First-principles data

HgIn (space group R-3m, #166), (0001)-plane biaxial strain: +2.4%
functional: LDA+SOC
density of electronic states g(E) within roughly 0.2 eV on either side of the Fermi level: 0.459 states/eV per atom
average Fermi velocity: 12.05 10⁵ m/s

NbN (space group Fm-3m)
functional: PBEsol
density of electronic states g(E) within roughly 0.2 eV on either side of the Fermi level: 0.467 states/eV per atom
average Fermi velocity: 8.352 10⁵ m/s
Hill-averaged shear modulus G_H: 136.2 GPa
Young's modulus (Voigt–Reuss–Hill average): 359.7 GPa
total energy with respect to the WC structure type: 198.2 meV/atom
Poisson's ratio (Voigt–Reuss–Hill average): 0.321
observed: shear modulus 165 GPa (Voigt average of elastic constants measured by neutron scattering), Young's modulus 360 GPa (cubic, 298 K), Poisson's ratio 0.26 (sound velocity)

AlAs2In3N2 (space group Pm, #6), [100] axis strained uniaxially by -0.75%
functional: PBE+D3(BJ)
density of electronic states g(E) within roughly 0.2 eV on either side of the Fermi level: 0.135 states/eV per atom
E_strained − E_unstrained: 0.128 meV/atom
stress along the uniaxial loading direction (positive for tension): -0.293 GPa

cubic LaFeO3 (space group Pm-3m), at 2.5 GPa
functional: PBE
density of electronic states g(E) within roughly 0.2 eV on either side of the Fermi level: 0.480 states/eV per atom
spin polarization near the Fermi level: -56.53 %

CoFe (space group Amm2, #38), (100)-plane biaxial strain: +1.2%
functional: PBEsol
density of electronic states g(E) within roughly 0.2 eV on either side of the Fermi level: 0.937 states/eV per atom
spin polarization near the Fermi level: -61.98 %
largest on-site spin moment: 2.630 μB
average of the two in-plane principal stresses (tension taken as positive): 4.746 GPa
observed: unstrained CoFe (Pm-3m): ordered moment 2.9 μB (for Fe, ordered alloy, neutron diffraction and magnetometer)

GeSi3TiV (space group C2, #5), uniaxial ε_[001] = +1.6%, ε_⊥ = 0
functional: PBE
density of electronic states g(E) within roughly 0.2 eV on either side of the Fermi level: 0.354 states/eV per atom
E_strained − E_unstrained: 3.833 meV/atom
stress along the uniaxial loading direction (positive for tension): 5.407 GPa

orthorhombic platinum silicide (space group Pnma, #62), uniaxial ε_[010] = +2%, ε_⊥ = 0
functional: PBEsol
density of electronic states g(E) within roughly 0.2 eV on either side of the Fermi level: 0.229 states/eV per atom
E_strained − E_unstrained: 5.050 meV/atom
stress along the uniaxial loading direction (positive for tension): 5.277 GPa

Al2IrRh (space group P4/mmm, #123), (001)-plane biaxial strain: +1%
functional: LDA
density of electronic states g(E) within roughly 0.2 eV on either side of the Fermi level: 0.278 states/eV per atom
average Fermi velocity: 4.486 10⁵ m/s
E_strained − E_unstrained: 3.035 meV/atom
average of the two in-plane principal stresses (tension taken as positive): 3.750 GPa

AuGa3 (space group I4/mmm, #139)
functional: LDA
density of electronic states g(E) within roughly 0.2 eV on either side of the Fermi level: 0.390 states/eV per atom
average Fermi velocity: 12.41 10⁵ m/s

Pb5Si2Sn (space group P3m1, #156), at 1.5 GPa
functional: PBE
density of electronic states g(E) within roughly 0.2 eV on either side of the Fermi level: 0.252 states/eV per atom

beta-cobalt, [110] axis strained uniaxially by -0.5%
functional: PW91
density of electronic states g(E) within roughly 0.2 eV on either side of the Fermi level: 1.125 states/eV per atom
average Fermi velocity: 3.792 10⁵ m/s
spin polarization near the Fermi level: -73.60 %
largest on-site spin moment: 1.669 μB
observed: Co (cubic close-packed (fcc), nanocrystalline, Fm-3m): ordered moment 1.8 μB (film, 21.6 nm, for Co, 300 K, SQUID magnetometry)

MoRu (space group P-6m2)
functional: r2SCAN+SOC
density of electronic states g(E) within roughly 0.2 eV on either side of the Fermi level: 0.839 states/eV per atom
average Fermi velocity: 5.237 10⁵ m/s

AsGaInN (space group R3m, #160)
functional: PBEsol
density of electronic states g(E) within roughly 0.2 eV on either side of the Fermi level: 0.304 states/eV per atom

ZrWC2 (space group Pmm2), -3% uniaxial strain along [001], other dimensions held
functional: LDA
density of electronic states g(E) within roughly 0.2 eV on either side of the Fermi level: 0.691 states/eV per atom
average Fermi velocity: 3.246 10⁵ m/s
E_strained − E_unstrained: 15.32 meV/atom
stress along the uniaxial loading direction (positive for tension): -15.27 GPa

AgH3Li (space group R3c, #161)
functional: PBEsol
density of electronic states g(E) within roughly 0.2 eV on either side of the Fermi level: 0.109 states/eV per atom

C15 LuNi2, [001] axis strained uniaxially by +1.6%
functional: PBE
density of electronic states g(E) within roughly 0.2 eV on either side of the Fermi level: 0.685 states/eV per atom
E_strained − E_unstrained: 1.184 meV/atom
stress along the uniaxial loading direction (positive for tension): 1.790 GPa

Ba2NiWSe6 (space group Fm-3m)
functional: r²SCAN
density of electronic states g(E) within roughly 0.2 eV on either side of the Fermi level: 0.601 states/eV per atom

CoNiGeSi (space group P4mm), on the lattice of PtNiGeSi
functional: LDA
density of electronic states g(E) within roughly 0.2 eV on either side of the Fermi level: 0.588 states/eV per atom
average Fermi velocity: 3.050 10⁵ m/s
largest on-site spin moment: 0.029 μB

Al2RhRu (space group P4/mmm, #123), [110] axis strained uniaxially by +2%
functional: PBE
density of electronic states g(E) within roughly 0.2 eV on either side of the Fermi level: 0.452 states/eV per atom
average Fermi velocity: 4.983 10⁵ m/s
E_strained − E_unstrained: 4.772 meV/atom
stress along the uniaxial loading direction (positive for tension): 5.597 GPa

Ag5CuGaSn (space group Pmm2, #25)
functional: revTPSS
density of electronic states g(E) within roughly 0.2 eV on either side of the Fermi level: 0.274 states/eV per atom

Ge3Pb (space group P63mc, #186)
functional: PBEsol
density of electronic states g(E) within roughly 0.2 eV on either side of the Fermi level: 0.174 states/eV per atom

CoCu (space group P63/mmc, #194)
functional: r²SCAN
density of electronic states g(E) within roughly 0.2 eV on either side of the Fermi level: 0.562 states/eV per atom
average Fermi velocity: 5.049 10⁵ m/s
spin polarization near the Fermi level: -52.09 %
largest on-site spin moment: 1.989 μB

AsFeInN (space group P3m1, #156)
functional: LDA
density of electronic states g(E) within roughly 0.2 eV on either side of the Fermi level: 0.477 states/eV per atom

HIV (space group P63/mmc, #194), at 8 GPa
functional: PBEsol
density of electronic states g(E) within roughly 0.2 eV on either side of the Fermi level: 1.027 states/eV per atom
spin polarization near the Fermi level: 100 %
largest on-site spin moment: 2.662 μB